DFT results

| compound | symmetry | system | theory | remark | result | measured |
|---|---|---|---|---|---|---|
| ZnCu2SiSe2Te2 | Fmm2 | -1% uniaxial deformation along [001] | HSE06 | - | calculated minimum direct energy gap 1.099 eV; strain energy per atom 0.357 meV/atom; axial stress under uniaxial loading (tensile positive) -0.472 GPa | - |
| Hg5SSeTe3 | R3m | under uniaxial strain of +2% in the [0001] direction, other dimensions fixed | r²SCAN | - | average distance from each atom to its closest neighbor 2.728 angstrom; shortest bond length from S to its first coordination sphere 2.570 angstrom; longest S–neighbour distance in the first coordination sphere 2.704 angstrom | - |
| Ca2PdZn2 | Immm | - | vdW-DF-cx | - | enthalpy of formation -0.47 eV per atom | - |
| ZrTi2Ru | P4/mmm | - | GGA-PBEsol | - | enthalpy of formation -0.36 eV per atom | - |
| SnCo2Sc | Fm-3m | +3% (001) biaxial strain, out-of-plane dimension fixed | r2SCAN+rVV10 | - | near-Fermi-level density of states (DOS, window half-width ≈ 0.2 eV) 0.698 states/eV per atom; Fermi velocity averaged over the Fermi surface 3.037 10⁵ m/s; spin polarization near the Fermi level -24.92 %; highest spin magnetic moment among all atomic sites 1.018 Bohr magnetons; strain energy per atom 25.52 meV/atom; mean in-plane normal stress in the tension-positive convention 8.248 GPa | unstrained SnCo2Sc (Fm-3m): ordered moment 0.55 μB (for Co, magnetization at 5 K) |
| NbHf2TiC2 | Pm | - | GGA-PBEsol | - | room-temperature resistivity 27.9 μΩ-cm | - |
| SnInCu10 | C2/m | - | r²SCAN | - | lowest ω_opt(Γ) (< 0 if imaginary) 44.99 cm⁻¹ | - |
| LiCsGeF6 | P312 | +3% (0001) biaxial strain, out-of-plane dimension fixed | HISS | without LO-TO splitting | ω_max(Γ) 630 cm⁻¹ | - |
| ZrC | P6/mmm | - | TM | - | mean atomic volume 13.4 A^3/atom | ZrC (Fm-3m): volume 12.98 Å³/atom (298 K, diffraction) |
| GaTlLi2Te4 | I-4 | -2% uniaxial deformation along [001] | vdW-DF3-opt1 | - | calculated minimum direct energy gap 1.014 eV | - |
| ZnK2RbCsP2 | R3m | - | r²SCAN | - | mean atomic volume 37.8 A^3/atom | - |
| LiTeF6 | Fm-3m | on the lattice of AgTeF6 | r2SCAN+D3(BJ) | - | near-Fermi-level density of states (DOS, window half-width ≈ 0.2 eV) 0.526 states/eV per atom | - |